First-principles data

RbNbTe3 in Pnna, #52
functional: r2SCAN+rVV10
heat of formation: -0.74 eV atom⁻¹

LaBC2N2 in C2/m, #12
functional: r2SCAN
total magnetic moment per atom: 0.00 μ_B/atom

Ni2AuSn2Sb2 in R-3m
functional: r2SCAN
heat of formation: -0.13 eV atom⁻¹

SrCdSiS4 in Ama2, #40
functional: PBE
total magnetic moment per atom: 0.00 μ_B/atom

colquiriite-type LiCaVF6 in P-31c
functional: r2SCAN
density: 3.16 g/cc
energy above the lowest-energy combination of other phases: 0 meV/atom
E_coh: 5.10 eV atom⁻¹

YKrCl3 in Pm-3m, #221
functional: r2SCAN+rVV10
heat of formation: -2.13 eV atom⁻¹

ScAuSn in P63mc
functional: r2SCAN
bulk modulus B: 92 GPa

Bi2TcO5 in C2/c, #15
functional: r2SCAN
site magnetic moment (max.): 1.65 μB
μ_0M_s: 0.00 T
FM stabilisation energy against the most favourable competing order: -63 meV per magnetic atom

FeB-type YNi in Pnma
functional: r2SCAN
density: 6.10 g/cc
energy above the lowest-energy combination of other phases: -27 meV/atom
E_coh: 4.76 eV atom⁻¹
density of states at the Fermi level: 0.70 per eV per atom

LiGeBO4 in I-4, #82
functional: r2SCAN+rVV10
cell volume per atom: 9.9 Å^3/atom
experiment: volume 9.99 Å³/atom (diffraction)

CsNa2Pb2Cl7 in I4/mmm, #139
functional: HSE06, on r2SCAN's cells
pressure coefficient of the HSE06 band gap: -147.7 meV per GPa
volume deformation potential aV of the HSE06 bandgap: 3.26 eV

cesium aluminum bromide (CsAlBr4) in Pnma, #62
functional: r2SCAN+rVV10
total magnetic moment per atom: 0.00 μ_B/atom